Computed values

Zn₅CdSe₂Te₄ (P3m1), in the unit cell of MgZn₅Se₂Te₄ by DFT-HSE06 -> calculated lowest direct band-gap energy E_dir 1.216 eV, directionally averaged hole effective mass (harmonic mean) 0.358 m0
Y4AuAsSe2 (P2/m), -1.6% uniaxial strain along [010] by DFT-PBEsol -> volume per atom 23.6 Å3/atom
Pb3MoO6 (C2/m), -2% biaxial strain in the (001) plane by DFT-HSE06 -> calculated bandgap 2.03 eV
Heusler Co₂MnGe, ε_biax = +3% in the (001) plane by DFT (LDA) -> orbital part of the moment on the most strongly magnetic element 0.018 Bohr magnetons, E_strained − E_unstrained 16.85 meV per atom, mean biaxial stress (tension positive) 8.098 GPa
Lu2SSe2 (Immm), +2% uniaxial strain along [001] by DFT-PBEsol -> calculated lowest direct band-gap energy E_dir 1.234 eV
ordered In₀.₇₅Ga₀.₂₅P₀.₂₅As₀.₇₅ (P3m1), ε_biax = -0.75% in the (0001) plane by MACE-MPA-0+D3(BJ) (machine-learned potential) -> E_strained − E_unstrained 1.189 meV per atom, mean biaxial stress (tension positive) -0.969 GPa
BaAu4Bi4 (I4/m) by DFT-r2SCAN (remark: without LO-TO splitting) -> ω_max(Γ) 140 cm^-1
ordered PbS₀.₇₅Te₀.₂₅ (C2/m), -0.75% uniaxial strain parallel to [100] by MS-PBEl -> calculated lowest direct band-gap energy E_dir 0.655 eV
VTe₂ (P6₃mc) by DFT (LDA) -> net magnetic moment μ 0.00 μB/atom
half-Heusler CuMgSb (F4̄3m), ε_biax = +3% in the (001) plane by LAK -> DOS within ~0.2 eV of E_F 0.130 states/eV per atom, E_strained − E_unstrained 10.70 meV per atom, mean biaxial stress (tension positive) 2.936 GPa
ZnMn2TiO6 (R3) by DFT (LDA) -> net magnetic moment μ 0.20 μB/atom
W₃Se₃S₂Te (Cm), strained +4.5% in shear between [100] and [010] by r2SCANh -> calculated lowest direct band-gap energy E_dir 1.843 eV, median energy of optical transitions 4.983 eV
C6H3F3 (C2/c), at 1 GPa by HSE06+D3 -> volume per atom 10.2 Å3/atom; vs expt.: C6H3F3 (C2/c) at ambient pressure: volume = 11.65 Å³/atom (233 K, diffraction)
Hf2Zr4CoSn2 (Amm2) by HISS -> volume per atom 20.9 Å3/atom
GaNiTa (P6̄2m), ε_biax = +2% in the (0001) plane by TPSS -> calculated bandgap 0.00 eV
C₆H₁₆I₂N₂Pd (C2/c), under 4 GPa pressure by r2SCAN+rVV10 -> calculated bandgap 1.89 eV